{"compound": "Mg5TeSe4", "space_group": "R3m", "method": "HSE06+D3", "volume per atom [A^3/atom]": 20.4}
{"compound": "AlBaSiO4F", "space_group": "P2_1/c", "method": "r2SCAN", "volume per atom [A^3/atom]": 15.0}
{"compound": "Tc2CrCa2O12", "space_group": "P2_1", "method": "r2SCAN", "volume per atom [A^3/atom]": 16.7}
{"compound": "Ga7MnCuAg7O8S8", "space_group": "P1", "method": "r2SCAN", "volume per atom [A^3/atom]": 18.4}
{"compound": "ZnBaSe2", "space_group": "Pnma", "method": "r2SCAN+rVV10", "volume per atom [A^3/atom]": 27.8}
{"compound": "HgSi2O4", "space_group": "P3m1", "method": "HSE06", "volume per atom [A^3/atom]": 23.5}
{"compound": "SrSm3Si4", "space_group": "Cmcm", "method": "r2SCAN", "volume per atom [A^3/atom]": 24.1}
{"compound": "AlIn3Cs4Si2P8", "space_group": "P2_12_12", "method": "r2SCAN+rVV10", "volume per atom [A^3/atom]": 27.7}
{"compound": "zinc-blende InP", "space_group": "F-43m", "method": "r2SCAN+rVV10", "volume per atom [A^3/atom]": 25.5, "experimental value": "volume 25.27 Å³/atom (diffraction)"}
{"compound": "ZnS", "space_group": "P6422", "method": "r2SCAN", "volume per atom [A^3/atom]": 17.8, "experimental value": "ZnS (16-layer polytype, P63mc): volume 19.78 Å³/atom (diffraction)"}
{"compound": "Hf2GeTe2", "space_group": "R-3m", "method": "r2SCAN+D4", "volume per atom [A^3/atom]": 26.0}
{"compound": "copper nitride", "space_group": "Pm-3m", "method": "HSE06", "volume per atom [A^3/atom]": 13.9, "experimental value": "volume 13.87 Å³/atom (diffraction)"}
{"compound": "Ni4Sn3Sb", "space_group": "Pmm2", "method": "r2SCAN+rVV10", "volume per atom [A^3/atom]": 16.8}
{"compound": "tin diselenide", "space_group": "Pca2_1", "method": "r2SCAN+rVV10", "volume per atom [A^3/atom]": 30.5, "experimental value": "SnSe2 (P-3m1): volume 25.73 Å³/atom (diffraction)"}
{"compound": "MgFeO2", "space_group": "I41/amd", "method": "HSE06", "volume per atom [A^3/atom]": 9.7}
{"compound": "Ni2Pd4AgAu3", "space_group": "P4mm", "method": "r2SCAN+rVV10", "volume per atom [A^3/atom]": 14.8}
{"compound": "Cu7Cs", "space_group": "C2/m", "method": "r2SCAN+rVV10", "volume per atom [A^3/atom]": 23.5}
{"compound": "InMg3LiTeSe4", "space_group": "P1", "method": "r2SCAN+rVV10", "volume per atom [A^3/atom]": 27.3}
{"compound": "Ir2RuTi2Ge2", "space_group": "I-42d", "method": "r2SCAN", "volume per atom [A^3/atom]": 15.3}
{"compound": "Ni3GeN", "space_group": "Cmcm", "method": "PBEsol", "volume per atom [A^3/atom]": 10.4}
{"compound": "Sn2Pr5Te2", "space_group": "I4/mmm", "method": "r2SCAN", "volume per atom [A^3/atom]": 33.3}
{"compound": "Al2RhLi", "space_group": "R-3m", "method": "r2SCAN", "volume per atom [A^3/atom]": 13.6, "experimental value": "Al2RhLi (Fm-3m): volume 13.35 Å³/atom (diffraction)"}
{"compound": "NbTi7N8", "space_group": "Fm-3m", "method": "r2SCAN", "volume per atom [A^3/atom]": 9.7}
{"compound": "W23OsN48", "space_group": "C222", "method": "r2SCANh", "volume per atom [A^3/atom]": 20.5}
{"compound": "Zr2GeSiSe2", "space_group": "P-4m2", "method": "r2SCAN", "volume per atom [A^3/atom]": 18.9}
{"compound": "GaIn13MnMgLiAs16", "space_group": "P1", "method": "r2SCAN+rVV10", "volume per atom [A^3/atom]": 26.7}
{"compound": "barium ruthenate", "space_group": "P6_3/mmc", "system": "no spin", "method": "r2SCAN", "volume per atom [A^3/atom]": 14.4, "experimental value": "BaRuO3 (R-3m): volume 13.78 Å³/atom (diffraction)"}
{"compound": "3R beta-indium(III) selenide", "method": "r2SCAN+rVV10", "volume per atom [A^3/atom]": 25.5, "experimental value": "volume 27.85 Å³/atom (diffraction)"}
{"compound": "Sc2SeS2", "space_group": "Immm", "method": "HSE06", "volume per atom [A^3/atom]": 22.8}
{"compound": "LiPd2O4", "space_group": "I41/amd", "method": "r2SCAN", "volume per atom [A^3/atom]": 11.4}
{"compound": "Mg4Se3Cl2", "space_group": "Fdd2", "method": "r2SCAN+rVV10", "volume per atom [A^3/atom]": 21.2}
{"compound": "In16Ir3Ni15Cs2Sb4", "space_group": "R3m", "method": "r2SCAN+rVV10", "volume per atom [A^3/atom]": 19.7}